DFT results

DFT-HSE06 run on V3N2 in R-3c, #167 finished: density of states within about 0.2 eV of the Fermi energy = 0.491 states/eV per atom
DFT-HSE06 run on GaSe in P-6m2, Pt substituting for Se (site 2 of 2), 1 in 16 finished: computed largest energy gap near the Fermi level = 1.375 eV, computed highest occupied to lowest unoccupied eigenvalue gap = 1.375 eV [expt.: undoped GaSe (P-6m2): band gap = 2.0 eV (300 K)]
PET-OMAD-S (machine-learned potential) run on Ca6AuAg in I4/mmm, #139 finished: formation enthalpy = -0.27 eV atom⁻¹
r2SCAN+SOC run on Th2N2Se in P-3m1, #164, (11-20) face, 8.0 Å thin film (remark: doubtful: it includes the strain energy of another functional's geometry) finished: E_surf = 1.21 J/m^2
DFT-r2SCAN run on La4Pd2Ag5 in P2/m, #10, (100) face, 7.4 Å thin film finished: E_surf = 1.07 J/m^2
MACE-MPA-0 (machine-learned potential) run on Ti5Mo3N4 in Pmm2, #25, neutral V_{N} (next to 5 Mo and 1 Ti), 24-atom cell, μi = μi(pure element) finished: formation energy = 1.96 eV
DFT-PBEsol run on La2Mg5Si3 in P4mm, #99 finished: atomic volume = 22.2 Å^3/atom
SevenNet-l3i5 (machine-learned potential) run on In5Bi in R32, #155, neutral In_{Bi}, 24-atom cell, In-rich growth conditions finished: formation energy = 0.02 eV